Compound, Symmetry, Case, Method, Remark, Result, measured
AlIr2Sb3Te2, "Pc, No. 7", -, r2SCAN, -, magnetic moment 0.00 μB/atom, -
TiZrNi2La4O12, "P-1, No. 2", -, r2SCAN+U, -, modulus of rigidity 78 GPa; Young's modulus 203 GPa, -
2H-MoTe2, -, -, r2SCAN+D4, -, "lattice thermal conductivity κ_a at 300 K from r2SCAN BTE calculations 26.61 W/m-K; lattice contribution to the thermal conductivity along b at 300 K (Boltzmann transport, r2SCAN meta-GGA) 26.61 W/m-K; lattice thermal conductivity along the c axis at 300 K (BTE, r2SCAN) 2.01 W/m-K; 4-phonon to total scattering rate ratio for heat-carrying modes (phonon BTE, r2SCAN, 300 K) 2.9 %; Λ_50 at 300 K (phonon BTE, r2SCAN) 102.4 nm; isotope-pure κ_ph at T = 300 K, averaged over directions (BTE, r2SCAN) 19.66 W/m-K", "thermal conductivity 19 W/(m K) (single crystal, in the basal plane, 300 K, beam-offset TDTR), thermal conductivity 2.5 W/(m K) (single crystal, along c, 300 K, TDTR)"
Fe2VSe3, P21/m, -, r2SCAN+rVV10, -, modulus of rigidity 20 GPa; Young's modulus 50 GPa, -
Bi4Na9K2Rb, "P4/mmm, No. 123", -, r2SCAN+rVV10, -, heat of formation -0.52 eV/atom, -
TiCu2Na4GeO8, "P-1, No. 2", -, r2SCAN+U, -, ρ 4.65 g/cm3; formation energy ΔE_cp relative to the most competing phases 53 meV per atom, -
fergusonite NbYO4, "C2/c, No. 15", -, HSE06, -, theoretical E_g 5.28 eV, band gap 4.1 eV
HfTeO5, "C2/c, No. 15", -, HSE06, -, theoretical direct gap E_g^dir 4.07 eV, -
TaOBr3, "P42/m, No. 84", -, r2SCAN, without LO-TO splitting, maximum zone-center phonon frequency (no LO-TO splitting) 427 cm^-1, -
NbNdO4(010) surface, "C2/c, No. 15", -, r2SCAN, 4f levels left out, ionization energy 7.35 eV, -
Al5GaY2, "Amm2, No. 38", -, "phonons alone in PBEsol, at 300 K", -, electron MFP at 300 K 10.2 nm, -
NbTlI3Br2Cl(101) surface, "P1, No. 1", -, r2SCAN+rVV10, may be polar, surface energy σ 0.20 J/m2, -
Ga8Ge2As8H9Cl8F, P3m1, -, r2SCAN+rVV10, -, theoretical E_g 0.75 eV, -
As2Te2Se, "P21/c, No. 14", -, r2SCAN+rVV10, -, average volume per atom 29.1 Å³ per atom, -
ZnMgSi2P4, "I-4, No. 82", -, r2SCAN+rVV10, -, heat of formation -0.44 eV/atom, -
AlCdAuLi3As3, "C2221, No. 20", -, HSE06, -, theoretical E_g 0.77 eV, -
Mn2MgLiGeAs, "P4/nmm, No. 129", -, r2SCAN, -, ρ 4.48 g/cm3; formation energy ΔE_cp relative to the most competing phases 54 meV per atom; cohesive energy (E_coh) 3.23 eV/atom; electronic density of states at the Fermi level N(E_F) 0.14 per eV per atom, -
Mo3W3Cs2Te3Se3, "P-6, No. 174", temperature: 300, r2SCAN+rVV10, -, "lattice thermal conductivity along the most conductive direction at 300 K (BTE, r2SCAN) 5.06 W/m-K; isotope-pure κ_ph at T = 300 K, averaged over directions (BTE, r2SCAN) 2.04 W/m-K; 4-phonon to total scattering rate ratio for heat-carrying modes (phonon BTE, r2SCAN, 300 K) 9.9 %; Λ_50 at 300 K (phonon BTE, r2SCAN) 17.5 nm; lattice thermal conductivity κ_a at 300 K from r2SCAN BTE calculations 0.42 W/m-K; lattice contribution to the thermal conductivity along b at 300 K (Boltzmann transport, r2SCAN meta-GGA) 0.42 W/m-K", -
LuGeSe3, "P-31m, No. 162", -, r2SCAN+rVV10, -, magnetic moment 0.00 μB/atom, -
MgSnP2, I-42d, (100) surface, r2SCAN+rVV10, -, surface energy σ 0.97 J/m2, -
Al3Te5, "Pnnm, No. 58", -, r2SCAN, -, theoretical E_g 0.31 eV, -
CrYGeO5, "Pbam, No. 55", -, r2SCAN+U, without scattering by spins, "a-axis lattice thermal conductivity κ_lat at 600 K (r2SCAN+U, phonon BTE) 3.29 W/m-K; r2SCAN+U phonon thermal conductivity in the b direction at 600 K from the Boltzmann transport equation 4.81 W/m-K; phonon thermal conductivity in the c direction at 600 K from the BTE with r2SCAN+U force constants 4.21 W/m-K; r2SCAN+U Boltzmann-transport lattice thermal conductivity κ_l along the highest-κ direction at 600 K 4.81 W/m-K; directionally averaged isotopically pure lattice thermal conductivity κ_lat at 600 K from the Boltzmann transport equation with r²SCAN+U 4.13 W/m-K", -
Al3Os5(001) surface, "P4/mmm, No. 123", -, r2SCAN, -, workfunction 3.79 eV, -
AlCo3Fe2, "I4/mmm, No. 139", -, r2SCAN, -, theoretical E_g 0.00 eV, -
TiPtBa2O6, "Fm-3m, No. 225", -, r2SCAN, -, average volume per atom 12.9 Å³ per atom, -
Co3Mn2VGe3, "Amm2, No. 38", -, r2SCAN, -, modulus of rigidity 70 GPa; Young's modulus 182 GPa, -
W2Bi2O9, "Pbcn, No. 60", -, Boltzmann equation in r2SCAN, -, wave-like tunneling fraction of the lattice thermal conductivity at 300 K from the Boltzmann transport equation with r2SCAN 31.00 %; mean relative spectral width of the phonon modes at 300 K from Boltzmann transport theory at the r²SCAN level 3.40 %, -
Be4CuO4F, "P3m1, No. 156", -, r2SCAN+U, -, average volume per atom 7.8 Å³ per atom, -
Sr14Ge11N6, "Pmmn, No. 59", -, r2SCAN+rVV10, -, ρ 4.68 g/cm3; formation energy ΔE_cp relative to the most competing phases 4 meV per atom; cohesive energy (E_coh) 4.07 eV/atom; electronic density of states at the Fermi level N(E_F) 0.12 per eV per atom, -
ScOBr, Pnma, -, HSE06, -, theoretical E_g 4.75 eV, -
Ni5O8, P-1, -, r2SCAN+U, -, average volume per atom 9.2 Å³ per atom, -
YTaIr2Sb2, Pmm2, -, r2SCAN, -, ρ 11.54 g/cm3; cohesive energy (E_coh) 6.06 eV/atom, -